Calculated properties

Formula	Symmetry	Case	experimental value	Functional	Volume [Å³ per atom]
Mo1 Si1 Zr1	P-62m	-	-	MACE-MPA-0 (machine-learned potential)	17
scheelite lutetium orthovanadate	-	+1.2% equibiaxial strain in (110)	unstrained LuVO4 (I41/amd): volume 12.80 Å³/atom (298 K, diffraction)	r²SCAN-L	12
Al5N2AsSb2	Cm	-	-	PET-MAD-S 1.6 (machine-learned potential)	18
ordered Ba0.5Sr0.5SO4	R-3	at a pressure of 15 GPa	-	PBEsol0+SOC	12